Simulation summary

Ti<sub>3</sub>CrAl<sub>2</sub>N<sub>2</sub> in P6<sub>3</sub>/mmc, double counting: following, bands: pbesol, kelvin: 600 by PBEsol+DMFT at 600 K, paramagnetic -> E<sub>g</sub> (DMFT, paramagnetic) 0.0 eV, long-time μ<sub>loc</sub> (DMFT) 1.96 μB, instantaneous local moment (DFT+DMFT) 2.72 μB
TiWO<sub>4</sub> in P2/c by r2SCAN meta-GGA -> density 7.72 g/cm^3, ΔE vs. competing phases 85 meV per atom, cohesive energy (E<sub>coh</sub>) 6.63 eV/atom, DOS at E<sub>F</sub> 0.11 per eV per atom
WSb<sub>2</sub>F in Pmmn by r²SCAN+rVV10 -> mean atomic volume 22.1 A^3/atom
(11-2) LiLa<sub>4</sub>MoTc<sub>2</sub>O<sub>12</sub> surface in P-1 by r2SCAN meta-GGA -> γ<sub>surf</sub> 1.37 J/m^2
paratellurite (TeO<sub>2</sub>) by r2SCAN meta-GGA -> computed smallest direct gap 3.50 eV; vs lab value: smallest direct gap 3.79 eV (alpha-TeO2 (paratellurite), powder, diffuse reflectance spectroscopy)
HfN in P6<sub>3</sub>/mmc, non-spin-polarized by r2SCAN meta-GGA -> formation enthalpy -1.92 eV/atom; vs lab value: HfN (Fm-3m): formation enthalpy -373.6 kJ/mol (298 K, Kubaschewski thermochemical tables)
In<sub>2</sub>WO<sub>3</sub> in P-1 by r2SCAN meta-GGA -> mean atomic volume 17.1 A^3/atom
Cr<sub>5</sub>Al<sub>2</sub>Si in I4/mcm by r2SCAN meta-GGA -> total magnetic moment per atom 0.00 μB per atom
Pr<sub>2</sub>Cd<sub>6</sub>O<sub>8</sub>(O<sub>2</sub>) in C2/m by r2SCAN meta-GGA -> density 7.25 g/cm^3, ΔE vs. competing phases 135 meV per atom
GaTi<sub>3</sub>N<sub>4</sub> in R-3m by r2SCAN meta-GGA -> total magnetic moment per atom 0.00 μB per atom
SrLa<sub>2</sub>WO<sub>7</sub> in P2<sub>1</sub>/c by HSE06 hybrid DFT -> computed smallest direct gap 4.69 eV, density 7.00 g/cm^3, ΔE vs. competing phases -10 meV per atom
Dy<sub>2</sub>O<sub>3</sub> in R-3c by r2SCAN meta-GGA -> formation enthalpy -3.86 eV/atom; vs lab value: Dy2O3 (Ia-3): formation enthalpy -1864 kJ/mol (powder, 298.15 K, assessed combustion and solution calorimetry)